First-principles data

Cs3F2Br in P-3m1 (biaxially strained by -3% in the (10-10) plane) was studied in r2SCAN, where its strain energy equals 5.248 meV per atom and its direction-averaged in-plane stress σip (positive for tension) equals -0.872 GPa.

CaCdAsH in P63mc (+1% strain applied along the [11-20] axis) was studied in PBEsol (remark: without LO-TO splitting), where its highest phonon wavenumber at q = 0 (without LO–TO splitting) equals 1330 cm⁻¹.

Within r2SCAN, Ga2B2N3As in Cm is found to have a wavenumber of the lowest-lying optical phonon at the Brillouin zone centre (negative if imaginary) of -300.1 cm⁻¹.

Within PBEsol, Pd4CuIn in P3m1 is found to have a calculated band gap of 0.00 eV.

Fe5Si in Cmmm was studied in PET-OMat-S (machine-learned potential), where its wavenumber of the lowest-lying optical phonon at the Brillouin zone centre (negative if imaginary) equals 121.8 cm⁻¹.

Within DD-RSH-CAM, Y2CN2O2 in P-3m1 (biaxially strained by +3% in the (0001) plane) is found to have a calculated band gap of 5.97 eV.

wurtzite beryllium oxide in P63mc (sheared by +4.5% between the [1-100] and [11-20] axes) was studied in HSE06, where its calculated minimum vertical band gap equals 9.466 eV. In experiments on unstrained BeO (P63mc), the band gap is 10.6 eV.

HfNb4Mo in Amm2 was studied in r²SCAN+D3(BJ)-ATM, where its DOS within ~0.4 eV of EF equals 1.117 states/eV per atom and its mixing enthalpy with respect to Cmmm Hf5Mo and Cmmm Nb5Mo equals 38.70 meV per atom.

Within HSE06, Ag2POF5 in Imm2 is found to have an average volume per atom of 16.7 Å3/atom.

Within HSE06, ScLa2Al2 in Cmmm (remark: doubtful: it includes the strain energy of another functional's geometry) is found to have an E_form of -0.29 eV per atom.

Ta2TiCo9 in P-3m1 was studied in PET-MAD-S 1.6 (machine-learned potential) (remark: without LO-TO splitting), where its highest phonon wavenumber at q = 0 (without LO–TO splitting) equals 278 cm⁻¹.

Within r2SCAN, ordered GeS0.5Te0.5 in Cm (remark: doubtful: it relaxed to a cell whose proportions differ from the given one's by over 8%) is found to have an average volume per atom of 25.0 Å3/atom.

Within optB88-vdW, Ti3Pt2CoAl3 in P-62m is found to have an E_form of -0.81 eV per atom.

Within r²SCAN-L, HfMoGe4 in C2/m (with the lattice vectors of NbMoGe4) is found to have a DOS within ~0.2 eV of EF of 0.305 states/eV per atom.

Sc2TiS4 in Cmmm was studied in HSE06 (remark: without LO-TO splitting), where its highest phonon wavenumber at q = 0 (without LO–TO splitting) equals 378 cm⁻¹.

Within PBEsol+D3(BJ), Na2AgCl3 in Immm (biaxially strained by -2% in the (001) plane) is found to have a wavenumber of the lowest-lying optical phonon at the Brillouin zone centre (negative if imaginary) of 59.68 cm⁻¹.

Within PET-MAD-S 1.6+D3(BJ) (machine-learned potential), MgZn4Se2Te3 in R3m is found to have a wavenumber of the lowest-lying optical phonon at the Brillouin zone centre (negative if imaginary) of 29.80 cm⁻¹.

Within r²SCAN+rVV10, cadmium metastannate in R3c is found to have a direction-averaged hole mass mh (harmonic mean) of 2.175 m_0 and a total energy with respect to the R-3 structure of 8.08 meV per atom.

Within PBEsol+D3, magnesium telluride in P-3m1 is found to have a calculated minimum vertical band gap of 1.865 eV. Experiment gives MgTe (F-43m) a band gap of 3.6 eV.

PrGaSe2 in Pm was studied in PBEsol, where its density equals 6.761 g/cm^3, its average nearest-neighbor distance ⟨dNN⟩ equals 2.653 Å, its a equals 4.029 Å, its unit-cell parameter b equals 4.172 Å, its cell parameter along the c axis equals 5.740 Å and its conventional-cell β equals 110.3 degrees.

OsHBr6 in C2/m (at 4 GPa) was studied in mBEEF, where its largest on-site spin moment equals 1.651 μ_B.

Within LDA, HgPbSn2Te4 in P2/m is found to have a DOS within ~0.2 eV of EF of 0.314 states/eV per atom.

HfNb in Fd-3m was studied in HSE06 (remark: without LO-TO splitting), where its highest phonon wavenumber at q = 0 (without LO–TO splitting) equals 151 cm⁻¹.

Within HSE06, Na2GaI3 in Immm is found to have a calculated band gap of 3.25 eV.